r2SCAN+U predicts that CrGeO4 (Cmmm) has a largest atomic moment of 1.91 μB, a magnetisation of 0.41 T, a size of the spin polarisation at Fermi level of 100 % and a lead of parallel spins over the best other order of 23 meV per magnetic atom.
r²SCAN gives the (110) surface of B2 AgSc (Pm-3m) a work function of 3.66 eV.
TASK predicts that Ag2CdGeSe4 (I-4) has a calculated excess of the least direct gap over the band gap in TASK of 0.00 eV.
HSE06 predicts that cubic Mg6MnO8 (Fm-3m) has a formation energy of -2.62 eV/atom.
r²SCAN gives tetragonal Au3Ni (P4/mmm) a volume of 15.8 Å³/atom.
r²SCAN predicts that the (21-30) surface of hexagonal Eu3H (P63/mcm) has a surface energy of 0.64 J/m2.
r2SCAN+rVV10, without spin-orbit coupling, at 300 K predicts that RbYZnS3 (Cmcm) has a density-of-states mass of the electrons of 0.86 mₑ and a density-of-states mass of the holes of 1.53 mₑ.
r2SCAN+rVV10 gives monoclinic CoYZn11 (C2/m) a calculated band gap of 0.00 eV.
r²SCAN predicts that the (001) surface of tetragonal Ni5TaZn2 (I4/mmm) (no spin) has a surface energy of 1.99 J/m2.
r2SCAN+rVV10 predicts that monoclinic IrNiSb6 (C2/m) has a formation energy of -0.23 eV/atom.
r²SCAN gives triclinic Ga15IrO32Sn8 (P1) a volume of 14.9 Å³/atom.
r²SCAN gives orthorhombic CuGeZr (Pnma) a formation energy of -0.64 eV/atom.
r²SCAN gives the (111) surface of tetragonal CoFe6Si (P4/mmm) a work function of 4.17 eV.
HSE06 predicts that tetragonal BC4N4Tl (I41/a) has a calculated least direct gap of 5.96 eV and a calculated band gap with spin-orbit coupling of 5.71 eV.
r²SCAN predicts that hexagonal GeTbZn (P63/mmc) has a volume of 20.2 Å³/atom.
r²SCAN predicts that tetragonal BiCuOS (P4/nmm) has a formation energy of -0.76 eV/atom.
r²SCAN predicts that Cu2HgGeSe2S2 (C2) has a formation energy of -0.34 eV/atom.
HSE06 gives monoclinic BGa7N8 (Cm) a calculated band gap of 3.40 eV.
r2SCAN+U predicts that triclinic Ca3Co16HgO32 (P1) has a calculated band gap of 0.75 eV.
r²SCAN gives the (110) surface of CePtSi (I41md) a work function of 3.52 eV.
r²SCAN gives monoclinic Co16GeRu47 (Cm) a density of 11.71 g/cm³, an energy above competing phases of 134 meV/atom, a cohesive energy of 5.74 eV/atom and a states at Fermi level of 0.94 per eV per atom.
r²SCAN gives hexagonal CsO2Tl (P63/mmc) a volume of 18.2 Å³/atom.
r2SCAN+rVV10 gives orthorhombic Cr2LaO6Pr (Pmc21) (remark: 4f moments left out) a magnetic moment of 0.00 μB/atom.
r²SCAN gives monoclinic AuBa2Zn3 (Cm) a formation energy of -0.37 eV/atom.
r²SCAN predicts that the (010) surface of monoclinic Ca2PdSi (P21/m) (slab: large) has an adsorption energy of CO by r2SCAN of -1.797 eV.
r²SCAN predicts that the (3-2-12) surface of rhombohedral La3Pd4 (R-3) has a surface energy of 0.98 J/m2.
HSE06 gives orthorhombic O32RuTi7V16 (I222) a formation energy of -2.72 eV/atom.
HSE06 gives monoclinic AgInMgSe3 (Cm) a calculated least direct gap of 1.25 eV.
HSEsol gives monoclinic AuPb11Sn4Te16 (Cm) (no spin) a formation energy of -0.35 eV/atom.
HSE06 gives monoclinic Mg2O8Te3 (C2/c) a calculated least direct gap of 4.89 eV and a calculated band gap with spin-orbit coupling of 4.76 eV.
r2SCAN+rVV10 gives orthorhombic In2Na3Sb3 (Cmcm) a density of 4.61 g/cm³, an energy above competing phases of 49 meV/atom, a cohesive energy of 2.52 eV/atom and a states at Fermi level of 0.02 per eV per atom.
HSE06 predicts that trirutile O6Sb2Zn has a calculated least direct gap of 2.84 eV. Experimentally, it has a band gap of 3.31 eV (single crystal, 295 K, UV-vis absorption edge).